DFT results

We ran DFT (r2SCAN) on rock-salt europium monoxide and found that its crystal cohesive energy is 5.54 eV atom⁻¹. When L12 FeNi3 is calculated with hybrid DFT (HSE06), the spin magnetic moment μS on the iron atom is 3.56 Bohr magnetons and the spin magnetic moment μS on the nickel atom is 1.00 Bohr magnetons. When FeNi3 (Pm-3m) is measured, the ordered moment is 2.97 μB (for Fe, neutron diffraction) and the ordered moment is 0.62 μB (Cu3Au type (L1_2), for Ni, 298 K, neutron diffraction and magnetization).